DFT results

cubic ZnTe (zinc telluride) (F4̄3m) was studied in DFT (LDA), where its computed band gap Eg equals 1.3 eV. Experiment gives it a band gap of 2.26 eV.
Within GW (G₀W₀@PBEsol), w-aluminum nitride (P = 1.5 GPa) is found to have a computed direct band gap of 5.838 eV. Experiment gives AlN (2H, P63mc) at ambient pressure a band gap of 6.2 eV (direct).
Within DFT-PBEsol, Heusler ScNi₂Al is found to have a mass density of 5.866 g cm⁻³, an average nearest-neighbor distance of 2.591 Å, a lattice parameter along the a axis of 5.985 Å and an avg. NN distance at the Al site (8 neighbors) of 2.591 Å. Experimentally, it has a = 5.99 Å (MnCu2Al type).
cubic Al₃BN₄ (P4̄3m) was studied in DFT-PBE, where its longitudinal acoustic velocity (polycrystalline average) equals 11.29 km s⁻¹, its transverse elastic wave velocity in the polycrystal equals 6.671 km s⁻¹ and its elastic-constant Debye temperature TD equals 1043 K.
O3-NaScO2 (R-3m) (+2% biaxial strain in the (0001) plane, other dimensions held) was studied in PW91, where its CBM effective mass equals 1.31 m_e.
Within DFT-PBEsol, KCuTe (P4/nmm) is found to have a CBM effective mass of 0.32 m_e.
Within DFT-r2SCAN, tetragonal Ta₃HfC₄ (I4/mmm) is found to have a mean density of states in a window of roughly ±0.2 eV centred on EF of 0.271 states/eV per atom, a G_VRH of 225.7 GPa, a Hill-averaged Young's modulus of 547.1 GPa, an elastic stiffness c11 of 688.0 GPa, an elastic stiffness c12 of 134.2 GPa and an elastic stiffness c13 of 128.6 GPa.
rock-salt CdS (Fm-3m) was studied in revPBE+D3(BJ), where its volume per atom equals 20 Å³ per atom. In the lab, CdS (F-43m) shows a volume of 24.81 Å³/atom (diffraction).
Within DFT-PBEsol, NbVC (P3m1) is found to have an elastic stiffness c44 of 19.33 GPa, a direction-averaged Drude plasma frequency of 2.708 eV, an in-plane Drude plasma frequency of 2.682 eV, a ρ0λ averaged over transport directions of 19.97 10⁻¹⁶ Ω m², a basal-plane ρλ of 19.94 10⁻¹⁶ Ω m² and a ρλ figure of merit for c-axis transport of 20.03 10⁻¹⁶ Ω m².
Within DFT-PBEsol, PdNiSn2 (P-3m1) is found to have a volume per atom of 18 Å³ per atom.
cristobalite-type boron arsenate (P = 2.5 GPa) was studied in DFT (LDA), where its volume per atom equals 11 Å³ per atom. In experiments on BAsO4 (I-4) at ambient pressure, the volume is 11.26 Å³/atom (diffraction).
Within DFT-PBEsol, B1 lithium fluoride (P = 6 GPa) is found to have an average lattice thermal conductivity at room temperature of 24.37 W/(m K) and an isotropic average of the lattice thermal conductivity tensor at room temperature in the absence of isotopic disorder of 24.64 W/(m K). When LiF (Fm-3m) at ambient pressure is measured, the thermal conductivity is 11 W/(m K).
Within DFT (LDA), monoclinic AlBN₂ (Cm) is found to have a volume per atom of 8 Å³ per atom.
Within SevenNet-l3i5 (machine-learned potential), rock-salt TaC (Fm-3m) (+1% biaxial strain in the (001) plane) (remark: without LO-TO splitting) is found to have a top zone-centre optical mode of 512 cm-1.
Within DFT-PBEsol, löllingite (iron diarsenide) (uniaxially strained by -1.5% along [100]) is found to have a longest As–neighbour distance in the first coordination sphere of 2.489 Å and a mean ε_trans of 0.402 %.
Within DFT-PBEsol, CsCl-type MgAg is found to have an elastic stiffness c44 of 55.89 GPa, a Poisson's ratio (Voigt–Reuss–Hill average) of 0.309, a longitudinal acoustic velocity (polycrystalline average) of 4.314 km s⁻¹, a transverse elastic wave velocity in the polycrystal of 2.269 km s⁻¹ and an elastic-constant Debye temperature TD of 289.9 K. In the lab, MgAg (Pm-3m) shows a C44 of 47.55 GPa (beta', single crystal, 300 K).